Simulation summary

formula; space group; system; method; remark; result; measured
tetragonal K₂TaSbO₆; P4/mmm, #123; N substitutional on O (N_O) (next to 2 Ta), 3.33% N-doped; optB88-vdW; -; "cell spin magnetic moment 1.075 μB; largest local magnetic moment (spin contribution) 0.749 μB"; -
monoclinic NbOI₂; C2, #5; 2D sheet, 2 layers thick; HSE06@PBE; -; conduction band minimum below the vacuum level 3.81 eV; -
tetragonal FeTe; P4/nmm, #129; -; rev-vdW-DF2; -; V/N 21.2 Å³/atom; FeTe (P63/mmc): volume = 17.67 Å³/atom (diffraction)
CdCl₂; -; 2D sheet; GGA-PBEsol; -; conduction band minimum below the vacuum level 3.94 eV; -
rutile-type NiF₂; -; Au substitutional on Ni (Au_Ni), 1 of 8 replaced; GGA-PBEsol; not the ground state; substitutional energy 3.46 eV; -
trigonal CuZnO₂; P3m1, #156; F substitutional on O (F_O) (site 2 of 6), 1 of 18 replaced; GGA-PBEsol; -; substitutional energy -1.26 eV; -
monoclinic Bi₄S₃Te₃; Cm, #8; Cl substitutional on S (Cl_S) (site 1 of 3), 1 of 9 replaced; PBE+D3(BJ); -; "computed widest band gap in the vicinity of the Fermi level 0.318 eV; computed HOMO-LUMO gap 0.000 eV"; undoped Bi2Te1.5S1.5 (alloy, R-3m): band gap = 0.2 eV (ARPES at 10-80 K)
tetragonal ZrO₂; -; (100) facet, thickness t = 3.6 Å; GGA-PBEsol; -; "mean nearest-neighbour distance 1.985 Å; slab thickness d between the centres of the outermost atoms 1.889 Å; separation of the closest pair of atoms 1.985 Å"; -
In2AlP3; P3m1; -; GGA-PBEsol; -; "lattice parameter a 4.056 Å; unit-cell parameter c 9.942 Å"; -
trigonal Cd₆Se₅Te; P3m1, #156; neutral Se vacancy (V_Se) (site 2 of 5), 36-atom supercell, elemental reference states; r²SCAN; -; E_f 3.13 eV; -
tetragonal LiBO₂; -; neutral O vacancy (V_O), 32-atom supercell, elemental reference states; GGA-PBEsol; -; E_f 6.89 eV; -
TaC; -; (110) film, about 8 Å thick, with Ti for the outermost Ta; GGA-PBEsol; -; "mean nearest-neighbour distance 2.006 Å; vertical height h between the lowest and highest atoms 6.664 Å; nearest-neighbour distance from a substitution site to the rest of the slab 1.973 Å"; -
trigonal Hf₃ZrS₈; P-3m1, #164; neutral S vacancy (V_S) (site 1 of 4), 36-atom supercell, elemental reference states; GGA-PBE; doubtful: it includes the strain energy of another functional's geometry; E_f 3.79 eV; -
alpha-GeSe; Pnma, #62; -; rev-vdW-DF2; -; "lattice parameter a 11.12 Å; length of lattice vector b 3.902 Å; unit-cell parameter c 4.361 Å; volumetric mass density 5.323 g/cm^3; mean nearest-neighbour distance 2.577 Å; average spacing between adjacent layers 5.559 Å"; a = 10.833, b = 3.836, c = 4.395 Å (orthorhombic alpha-GeSe, single crystal, 250.7 K, Pnma setting, single-crystal XRD, on the paper's own axes), density = 5.6 g/cm³ (orthorhombic, 298 K)
rhombohedral InAlCTe; R3m, #160; -; GGA-PBE; -; hole conductivity effective mass (directional harmonic mean) 0.184 mₑ; -
tetragonal Ag₂AlGaTe₄; I-4, #82; neutral Ag vacancy (V_Ag) (site 2 of 2), 32-atom simulation cell; DFT-LDA; -; "computed widest band gap in the vicinity of the Fermi level 0.735 eV; computed HOMO-LUMO gap 0.000 eV"; -
monoclinic YCI; C2/m, #12; 2D sheet, 2 layers thick; PBE+rVV10L; -; work function 4.40 eV; -
cubic Au₄Al₇Ga; P-43m, #215; -; SevenNet-l3i5 (machine-learned potential); -; "aggregate shear-wave velocity VS 1.525 km s⁻¹; θD^el 194.0 K"; -
1T-TiSe₂; -; P substitutional on Se (P_Se), 25% P-doped; PBE+D3(BJ); -; "lattice parameter a 3.383 Å; unit-cell parameter c 5.725 Å; average distance from the dopant site to its 3 nearest neighbors 2.477 Å; relative variation of the volume per atom -7.732 %"; -
monoclinic SnGeTe₂; Cm, #8; -; GGA-PBEsol; -; formation enthalpy -0.19 eV/atom; -
trigonal Ga₄Se₃S; P3m1, #156; Hg substitutional on Ga (Hg_Ga) (site 2 of 4), 1 of 16 replaced; r2SCAN+D3(BJ); doubtful: the moment doesn't fit the electron count, so bands are partly filled on this k-mesh; "cell spin magnetic moment 0.556 μB; largest local magnetic moment (spin contribution) 0.031 μB"; -
monoclinic As₂Te₃; C2/m, #12; 2D sheet, 3 layers thick; PET-OMat-S+D3(BJ) (machine-learned potential); -; cleaving energy 0.58 J m⁻²; -
tetragonal BaMn₂Sb₂; I4/mmm, #139; Mo substitutional on Mn (Mo_Mn), 10% Mo-doped; GGA-PBEsol; "not the ground state; doubtful: the cells may differ in a second way, such as a distortion that only some of them made, so their differences needn't come from the stated change"; "lattice parameter a 4.367 Å; unit-cell parameter c 12.99 Å; average distance from the dopant site to its 4 nearest neighbors 2.722 Å; relative variation of the volume per atom 0.261 %"; -
orthorhombic TiNbO₄; Cmmm, #65; (010) facet, thickness t = 13.5 Å; GGA-PBEsol; -; work function 4.37 eV; -